{"compound": "Cu2ZnSnSeTe3", "space_group": "Cm, no. 8", "method": "vdW-DF2", "volume [Å³/atom]": 31}
{"compound": "ScZnNiIn", "space_group": "F-43m, no. 216", "method": "r²SCAN", "volume [Å³/atom]": 16}
{"compound": "La3Bi6SbAs2", "space_group": "C2/m, no. 12", "method": "r²SCAN", "volume [Å³/atom]": 29}
{"compound": "NiAu3", "space_group": "P4/mmm, no. 123", "system": "-4.5% biaxial strain parallel to (001)", "method": "EAM (force field)", "volume [Å³/atom]": 15}
{"compound": "SrClBr", "space_group": "R-3m, no. 166", "method": "SevenNet-0 (machine-learned potential)", "volume [Å³/atom]": 32}
{"compound": "Ba2MgS3", "space_group": "Immm", "method": "PET-OMAD-S (machine-learned potential)", "volume [Å³/atom]": 27}
{"compound": "defect stannite cadmium indium telluride", "method": "r²SCAN", "volume [Å³/atom]": 36, "measured": "CdIn2Te4 (I-4): volume 34.10 Å³/atom (diffraction)"}
{"compound": "Na2BaSrP2", "space_group": "P-4m2, no. 115", "method": "r2SCAN+D3(BJ)", "volume [Å³/atom]": 30}
{"compound": "MgHg4SSe4", "space_group": "R3m, no. 160", "method": "PBEsol", "volume [Å³/atom]": 28}
{"compound": "cubic Mn2RuSn", "space_group": "F-43m, no. 216", "method": "HSE06", "volume [Å³/atom]": 16}
{"compound": "KMg4Sb3", "space_group": "R-3m", "system": "+2% biaxial strain in the (0001) plane", "method": "r²SCAN", "volume [Å³/atom]": 31}
{"compound": "PtPd6Au", "space_group": "Fm-3m, no. 225", "method": "WC", "volume [Å³/atom]": 15}